First-principles data

Within r²SCAN, Hg$_3$Au$_2$S$_4$ in Pban is found to have a volume of 26.3 Å³/atom.

Within r2SCAN+rVV10, CsLi2AsS4 in I-42m is found to have a volume of 24.8 Å³/atom.

Experiment gives YCuS2 (Pnma) a volume of 21.06 Å³/atom (diffraction). YCuS$_2$ in P2$_1$/c was studied in r2SCAN+D4, where its volume equals 18.4 Å³/atom.

Ca$_2$NiSi$_2$ in C2/m (without spin polarization) was studied in r²SCAN, where its volume equals 20.1 Å³/atom.

HoNi4Cd in F-43m was studied in r²SCAN, where its volume equals 13.9 Å³/atom.

Measurements on LiGaSi (F-43m) find a volume of 18.83 Å³/atom (diffraction). Within r²SCAN, LiGaSi in P63mc is found to have a volume of 16.2 Å³/atom.

K$_3$NiOTe in P2$_1$ was studied in r²SCAN, where its volume equals 30.2 Å³/atom.

Measurements on PdSn (Pnma) find a volume of 18.74 Å³/atom (diffraction). PdSn in P2$_1$3 was studied in r²SCAN, where its volume equals 18.7 Å³/atom.

Within r²SCAN, Ra$_2$HfO$_4$ in I4/mmm is found to have a volume of 17.6 Å³/atom.

Measurements on GeP (C2/m) find a volume of 20.75 Å³/atom (90 K, diffraction). monoclinic GeP in C2/m was studied in r²SCAN, where its volume equals 22.7 Å³/atom.

Mg$_2$Fe$_2$O$_5$ in Cmcm was studied in r2SCAN+U, where its volume equals 9.8 Å³/atom.

Experiment gives CrO3 (Ama2) a volume of 14.71 Å³/atom (diffraction). CrO3 in Ama2 was studied in r2SCAN+rVV10, where its volume equals 13.7 Å³/atom.

Within r2SCAN+rVV10, (SCl$_3$)(BCl$_4$) in R3m is found to have a volume of 27.1 Å³/atom.

ScCu$_2$Be in Fm$\bar{3}$m was studied in r²SCAN, where its volume equals 13.3 Å³/atom.

Within r²SCAN, Ca3LuSi6 in Amm2 is found to have a volume of 20.8 Å³/atom.

Within r²SCAN, RbCu$_2$S$_2$ in I4/m is found to have a volume of 21.7 Å³/atom.

As measured, TiO2 (Pnma) has a volume of 11.43 Å³/atom (diffraction). ramsdellite TiO$_2$ in Pnma was studied in r²SCAN, where its volume equals 11.3 Å³/atom.

Ba$_2$ScMoO$_6$ in Fm$\bar{3}$m was studied in GGA-PBE, where its volume equals 13.9 Å³/atom.

As measured, Sr(ClO4)2 (Pbca) has a volume of 14.79 Å³/atom (298 K, diffraction). Sr(ClO$_4$)$_2$ in P$\bar{1}$ was studied in r²SCAN, where its volume equals 12.8 Å³/atom.

K$_6$S$_5$ in P31m was studied in HSEsol, where its volume equals 30.7 Å³/atom.

Fe$_5$O(OH)$_3$F$_6$ in P1 was studied in r2SCAN+U, where its volume equals 10.6 Å³/atom.

Li$_3$WO$_3$F$_3$ in I$\bar{4}$m2 was studied in r2SCAN+rVV10, where its volume equals 10.3 Å³/atom.

Ta3Nb4B2C6 in P-3m1 was studied in r²SCAN, where its volume equals 10.8 Å³/atom.

Y3CuSnS7 in P63 was studied in r2SCANh, where its volume equals 21.3 Å³/atom.